Simulation summary

Within r2SCAN meta-GGA, cubic Zn13K (Fm-3c, #226) is found to have a net spin moment of 0.00 μB/atom.

Within r2SCAN meta-GGA, tetragonal AuCo3Fe8 (P4/mmm, #123) is found to have a ΔHf of -0.08 eV per atom.

rhombohedral ErSrS2 (R-3m, #166) was studied in linear response in r2SCAN, where its electron-phonon coupling strength equals 0.32.

Within rev-vdW-DF2, rhombohedral Ge2SbTe4 (R-3m, #166) is found to have a net spin moment of 0.00 μB/atom.

Within DFT (PBEsol), orthorhombic PbTa2O6 (lead metatantalate) (Pnma, #62) is found to have a shear modulus of elasticity of 71 GPa and a Young's modulus of elasticity of 181 GPa.

hexagonal Ni6MgAs4 (P-6m2, #187) was studied in r2SCAN meta-GGA, where its bulk modulus B equals 152 GPa.

orthorhombic SnPdTm (Pnma, #62) was studied in r2SCAN meta-GGA, where its average volume per atom equals 21.4 A^3/atom.

tetragonal CoYN(102) surface (P42/mmc, #131) was studied in r2SCAN meta-GGA, where its E_surf equals 1.56 J m-2.

triclinic V4Hf3O16 (P-1, #2) was studied in r2SCAN+U, where its Γ_4ph/Γ_total of heat-carrying phonons at room temperature (r2SCAN+U, BTE) equals 4.3 %.

rhombohedral Na3SbSeS3 (R3c, #161) was studied in r2SCAN, of the electrons alone, at long wavelengths, where its optical birefringence equals 0.094 and its refractive index equals 2.139.

orthorhombic K2Te2 (potassium ditelluride) (Pbam, #55) was studied in r2SCAN+rVV10 with independent particles and HSE06's gap, at long wavelengths, where its Δn(ω→0) in the IPA equals 0.925 and its static refractive index in the independent-particle approximation equals 2.56.

Within DFT (PBEsol), trigonal MoTlO4 (P-3m1, #164) is found to have a ΔHf of -1.58 eV per atom.

Within r2SCAN meta-GGA, cubic Al5La3O12 (Ia-3d, #230) is found to have a r2SCAN Boltzmann-transport lattice thermal conductivity κl along the best-conducting direction at room temperature of 7.77 W/(m K).

Within r2SCANh, rhombohedral Ga2SrAs2O (R3m, #160) is found to have a high-frequency dielectric constant ε∞ of 7.74, a wavenumber of the lowest optical phonon at the Γ point of 44 1/cm and a frequency of the highest optical mode at the Γ point (LO–TO splitting included) of 671 1/cm.

Within PBEsol, for the best-conducting or the mean polarisation, AlCrZr12N16 (P4/mmm) (wavelength: 555, thickness: 200) is found to have a first plasmon energy Ep (best-conducting or mean polarisation) of 1.86 eV.

tetragonal HgAg2SiTe4 (I-4, #82) was studied in r2SCAN meta-GGA, where its bulk modulus B equals 44 GPa.

rhombohedral Ga2CoLi4 (R-3m, #166) was studied in r2SCAN meta-GGA, where its net spin moment equals 0.00 μB/atom.

cubic NiLuAs (F-43m, #216) was studied in r2SCAN meta-GGA, where its net spin moment equals 0.00 μB/atom.

orthorhombic MoSn2S2 (Amm2, #38) was studied in vdW-DF-cx, where its net spin moment equals 0.00 μB/atom.

hexagonal VS (vanadium monosulfide) (P63/mmc, #194) (temperature: 300) was studied in Boltzmann equation in r2SCAN+rVV10, where its mean relative phonon linewidth at room temperature (BTE, r2SCAN) equals 0.80 % and its off-diagonal fraction κOD/κL at room temperature (BTE, r2SCAN) equals 0.00 %.

Within r2SCAN meta-GGA, orthorhombic ordered Sn0.5Ge0.5O2 (Cmmm, #65) is found to have an average volume per atom of 10.7 A^3/atom.

Zr2B2Bi (R-3m) was studied in rev-vdW-DF2, where its crystal density equals 8.70 g/cm³, its E_hull (compound itself excluded from the hull) equals 156 meV atom⁻¹ and its DOS at the Fermi level equals 0.52 per eV per atom.

Within r2SCAN meta-GGA, orthorhombic GaO (gallium monoxide) (Pbca, #61) is found to have a bulk modulus B of 82 GPa.

Measurements on WS2 (R3m) find an ionisation energy of 5.74 eV (film, 1 layer). Within r2SCAN+D4, 2H-tungsten disulfide(0001) surface is found to have an ionization potential of 5.51 eV.